Ti4IrPt in P4/mmm by MACE-MPA-0 (machine-learned potential) (remark: without LO-TO splitting) -> maximum zone-center phonon frequency (no LO-TO splitting) 354 1/cm
chalcopyrite AgInTe2 by GGA-PBEsol (remark: without LO-TO splitting) -> maximum zone-center phonon frequency (no LO-TO splitting) 165 1/cm [experiment: highest zone-centre phonon 168 cm⁻¹ (far-infrared reflectivity)]
ordered Mg0.2Cd0.4Hg0.4Te in I-4m2, no. 119 by AM05 (remark: without LO-TO splitting) -> maximum zone-center phonon frequency (no LO-TO splitting) 274 1/cm
ZrMoTe4 in Pmmn, no. 59 by r2SCAN+rVV10 (remark: without LO-TO splitting) -> maximum zone-center phonon frequency (no LO-TO splitting) 243 1/cm
SbSeO in I4/mmm, no. 139 by HSE (remark: without LO-TO splitting) -> maximum zone-center phonon frequency (no LO-TO splitting) 396 1/cm
WIrTiAl in F-43m, no. 216, on the lattice of NbIrTiAl by r²SCAN (remark: without LO-TO splitting) -> maximum zone-center phonon frequency (no LO-TO splitting) 304 1/cm
ordered PbCdS1.5Te0.5 in Cm, no. 8, -0.8% uniaxial strain along [010] by r²SCAN (remark: doubtful: this method may have relaxed the cell to another structure than the given one; without LO-TO splitting) -> maximum zone-center phonon frequency (no LO-TO splitting) 237 1/cm
Zr2TiCu in P4/mmm, no. 123, +3% biaxial strain in the (100) plane by SevenNet-0 (machine-learned potential) (remark: without LO-TO splitting) -> maximum zone-center phonon frequency (no LO-TO splitting) 143 1/cm